AgGa3Li4Mg8 in Pm-3m
functional: PET-MAD-S 1.6 (machine-learned potential)
bulk modulus: 42 GPa

diamond cubic Si in Fd-3m
functional: optB86b-vdW
bulk modulus: 91 GPa
measured: bulk modulus = 98 GPa (isothermal)

ordered Ta0.25Nb0.75Co2 in R3m
functional: SevenNet-0 (machine-learned potential)
bulk modulus: 202 GPa

ordered Al0.5In0.5GaO3 in R3
functional: MACE-MPA-0 (machine-learned potential)
bulk modulus: 184 GPa

NbS2Te2W in P-6m2
functional: rev-vdW-DF2
bulk modulus: 41 GPa

Cr5S3Te5 in Cm
functional: SevenNet-l3i5 (machine-learned potential)
bulk modulus: 37 GPa

CuGaSSe in Cc
functional: SevenNet-l3i5 (machine-learned potential)
bulk modulus: 67 GPa

CoRuTa2 in P4/mmm
functional: DFT (PBEsol)
remark: not the ground state
bulk modulus: 226 GPa

AsO5Ta in P4/nmm
functional: SevenNet-0 (machine-learned potential)
bulk modulus: 119 GPa

CoPtSi2 in Pmn21
functional: MACE-MPA-0 (machine-learned potential)
bulk modulus: 192 GPa

PdSi2Ti in Pmc21
functional: DFT (PBEsol)
bulk modulus: 150 GPa

Ga2In3N6Sc in Cm
functional: PET-OMAD-S (machine-learned potential)
bulk modulus: 145 GPa

Co3Fe2Ni3 in Pmmm
functional: MEAM (force field)
bulk modulus: 204 GPa

ordered Ba0.5Sr0.5ZrO3 in I4mm
functional: rigid-ion Morse (force field)
remark: doubtful
bulk modulus: 181 GPa

S8Sn3Zr in C2/m
functional: SevenNet-l3i5+D3(BJ) (machine-learned potential)
bulk modulus: 39 GPa

Pb3S2Se in P-3m1
functional: DFT (PBE)
bulk modulus: 51 GPa

Ca4SeO3 in Pm-3m
functional: MACE-MPA-0 (machine-learned potential)
bulk modulus: 86 GPa

Cd2HgSeTe2 in P3m1
functional: DFT (PBEsol)
bulk modulus: 44 GPa

SnSiO4 in Pc
functional: DFT (PBEsol)
bulk modulus: 13 GPa

AlAs2GaIn4P4 in C222
functional: GFN1-xTB (tight binding)
bulk modulus: 66 GPa

NiClI in R3m
functional: PBE+D3(BJ)
bulk modulus: 27 GPa

LaYGeO5 in Pc
functional: SevenNet-0 (machine-learned potential)
bulk modulus: 73 GPa

Hf3Nb5C8 in Amm2
functional: PET-MAD-S 1.6 (machine-learned potential)
bulk modulus: 264 GPa

LaScO3 in C2/m
functional: DFT-LDA
bulk modulus: 148 GPa

AgIrTe4 in P21/c
functional: PET-MAD-S 1.6 (machine-learned potential)
bulk modulus: 62 GPa

face-centered cubic iridium
functional: DFT (PBE)
bulk modulus: 351 GPa
measured: bulk modulus = 341 GPa (fcc, 300 K, neon pressure medium, to 70 GPa, XRD compression)

AgHgITe in Pmma
functional: PET-OMAD-S (machine-learned potential)
bulk modulus: 19 GPa

Ta2NbN3 in P-62c
functional: PET-MAD-S 1.6 (machine-learned potential)
bulk modulus: 271 GPa

TiCo in P4/mmm
functional: MEAM (force field)
bulk modulus: 176 GPa
measured: TiCo (Pm-3m): bulk modulus = 154 GPa

Cs4FHI2 in Cmmm
functional: PET-MAD-S 1.6+D3(BJ) (machine-learned potential)
bulk modulus: 12 GPa

Cd8Se3STe4 in P3m1
functional: SevenNet-0 (machine-learned potential)
bulk modulus: 37 GPa

ordered SnSi1.5Ge0.5C2 in P3m1
functional: SevenNet-0 (machine-learned potential)
bulk modulus: 103 GPa